the cesium lithium zinc selenide CsLiZnSe₂ (#119) was studied in r2SCAN+rVV10, where its static permittivity equals 8.9.
the barium platinum telluride Ba₂PtTe (#225) was studied in r2SCAN+rVV10, where its static permittivity equals 50.5.
SnGeS₂ (#160) was studied in DFT (r2SCAN), where its static permittivity equals 10.5.
Ba5O4(O2) (Cm) was studied in DFT (r2SCAN), where its static permittivity equals 30.1.
Within hybrid DFT (HSE06), LiIn(CO3)2 (R-3) is found to have a static permittivity of 9.0.
Within r2SCAN+rVV10, KLi2BAs2 (I4/mmm) is found to have a static permittivity of 10.8.
Ra2LaI2Br5 (P21/m) was studied in r2SCAN+rVV10, where its static permittivity equals 11.5.
Within DFT (r2SCAN), Sr5Ta4O15 (P-3c1) is found to have a static permittivity of 34.0. In the lab, Sr5Ta4O15 (P-3m1) shows a static permittivity of 41 (powder, microwave resonator).
Within DFT (r2SCAN), LaOBr (lanthanum oxybromide) (#129) is found to have a static permittivity of 14.6. When LaOBr (tetragonal layered, P4/nmm) is measured, the static permittivity is 9 (nanostructure, along c, 300 K, Dirac point shift in dual-gated graphene field-effect devices).
Within DFT (r2SCAN), Na₃AsS₃ (sodium thioarsenite) (#161) is found to have a static permittivity of 11.1.
Within DFT (r2SCAN), orthorhombic GeS (Pnma) is found to have a static permittivity of 15.1. Experimentally, it has a static permittivity of 25.1 (along c).
Within r2SCAN+rVV10, the barium cadmium tin arsenide BaCdSnAs₂ (#36) is found to have a static permittivity of 18.9.
NaLiZnTe2 (P3m1) was studied in r2SCAN+rVV10, where its static permittivity equals 10.9.
Li3BN2 (C2/c) was studied in r2SCAN+rVV10, where its static permittivity equals 11.8.
SnBr2 (Pnma) was studied in r2SCAN+rVV10, where its static permittivity equals 39.9.
Within DFT (r2SCAN), Na4Al3Ge3O12Cl (P-43n) is found to have a static permittivity of 5.0.